{"formula": "Bi₂PS", "sg": "R-3m", "xc": "PET-MAD-S 1.6 (machine-learned potential)", "remark": "doubtful: it relaxed to a cell whose proportions differ from the given one's by over 8%; without LO-TO splitting", "highest optical phonon frequency at Γ [cm⁻¹]": 231}
{"formula": "intermetallic FeMn₂Pt", "sg": "P4/mmm", "xc": "PET-OMat-S (machine-learned potential)", "remark": "without LO-TO splitting", "highest optical phonon frequency at Γ [cm⁻¹]": 244}
{"formula": "IrRuGeSi", "sg": "P4mm", "xc": "DFT-PBEsol", "remark": "without LO-TO splitting", "highest optical phonon frequency at Γ [cm⁻¹]": 395}
{"formula": "Sr5MgO6", "sg": "C2/m", "xc": "DFT-r2SCAN", "remark": "without LO-TO splitting", "highest optical phonon frequency at Γ [cm⁻¹]": 464}
{"formula": "magnesium mercury zinc telluride MgHgZn₃Te₅", "sg": "R3m", "xc": "DFT-PBEsol", "remark": "without LO-TO splitting", "highest optical phonon frequency at Γ [cm⁻¹]": 278}
{"formula": "intermetallic CaLa₂Zn", "sg": "P4/mmm", "case": "biaxially strained by -0.8% in the (100) plane", "xc": "DFT-r2SCAN", "remark": "without LO-TO splitting", "highest optical phonon frequency at Γ [cm⁻¹]": 138}
{"formula": "MoSi5Ge6", "sg": "P3m1", "xc": "GFN1-xTB (tight binding)", "remark": "without LO-TO splitting", "highest optical phonon frequency at Γ [cm⁻¹]": 340}
{"formula": "Zn₄CdS₄Te", "sg": "R3m", "xc": "Stillinger-Weber (force field)", "remark": "without LO-TO splitting", "highest optical phonon frequency at Γ [cm⁻¹]": 447}
{"formula": "TiGeO4", "sg": "Cmmm", "case": "+1.5% uniaxial strain along [001]", "xc": "DFT-PBEsol", "remark": "without LO-TO splitting", "highest optical phonon frequency at Γ [cm⁻¹]": 804}
{"formula": "RhGeO₄", "sg": "Cmmm", "case": "-1% axial strain in the [010] direction", "xc": "DFT-PBEsol", "remark": "without LO-TO splitting", "highest optical phonon frequency at Γ [cm⁻¹]": 816}
{"formula": "MgSO4", "sg": "I-4", "case": "-1% uniaxial strain along [001]", "xc": "DFT-r2SCAN", "remark": "without LO-TO splitting", "highest optical phonon frequency at Γ [cm⁻¹]": 1126, "experiment": "unstrained MgSO4 (Pnma): highest zone-centre phonon 1256 cm⁻¹ (powder, Raman spectroscopy)"}
{"formula": "magnesium cadmium zinc telluride Mg₂CdZn₂Te₅", "sg": "Imm2", "xc": "DFT-PBEsol", "remark": "without LO-TO splitting", "highest optical phonon frequency at Γ [cm⁻¹]": 292}
{"formula": "intermetallic ErMnCo₄", "sg": "F-43m", "xc": "DFT-PBEsol", "remark": "without LO-TO splitting", "highest optical phonon frequency at Γ [cm⁻¹]": 348}
{"formula": "magnesium mercury zinc telluride MgHg₂Zn₂Te₅", "sg": "I-4m2", "xc": "PET-MAD-S 1.6 (machine-learned potential)", "remark": "without LO-TO splitting", "highest optical phonon frequency at Γ [cm⁻¹]": 283}
{"formula": "cesium niobium sulfide CsNbS₂", "sg": "P-6m2", "xc": "PET-MAD-S 1.6 (machine-learned potential)", "remark": "without LO-TO splitting", "highest optical phonon frequency at Γ [cm⁻¹]": 382}
{"formula": "barium strontium sulfide Ba₂SrS₃", "sg": "Immm", "xc": "DFT-PBEsol", "remark": "without LO-TO splitting", "highest optical phonon frequency at Γ [cm⁻¹]": 213}
{"formula": "InGeTe2", "sg": "R-3m", "xc": "rev-vdW-DF2", "remark": "without LO-TO splitting", "highest optical phonon frequency at Γ [cm⁻¹]": 141}
{"formula": "Li2YO6I", "sg": "R-3", "xc": "DFT-r2SCAN", "remark": "without LO-TO splitting", "highest optical phonon frequency at Γ [cm⁻¹]": 763}
{"formula": "lanthanum zinc silicide La₃Zn₂Si", "sg": "P4/mmm", "xc": "DFT-PBEsol", "remark": "without LO-TO splitting", "highest optical phonon frequency at Γ [cm⁻¹]": 236}
{"formula": "intermetallic Zr₂Au₃", "sg": "P4/nmm", "xc": "DFT-HSE06", "remark": "without LO-TO splitting", "highest optical phonon frequency at Γ [cm⁻¹]": 220}
{"formula": "BI3", "sg": "P63/m", "case": "at 8 GPa", "xc": "vdW-DF-C09", "remark": "without LO-TO splitting", "highest optical phonon frequency at Γ [cm⁻¹]": 715}
{"formula": "MoPt2-type Pt₂V", "xc": "DFT-HSE06", "remark": "without LO-TO splitting", "highest optical phonon frequency at Γ [cm⁻¹]": 240}
{"formula": "rubidium lithium iridium chloride Rb₂LiIrCl₆", "sg": "I4/m", "xc": "DFT-PBEsol", "remark": "without LO-TO splitting", "highest optical phonon frequency at Γ [cm⁻¹]": 339}
{"formula": "intermetallic Zr₂PtAl₃", "sg": "Cmmm", "xc": "DFT-PBEsol", "remark": "without LO-TO splitting", "highest optical phonon frequency at Γ [cm⁻¹]": 319}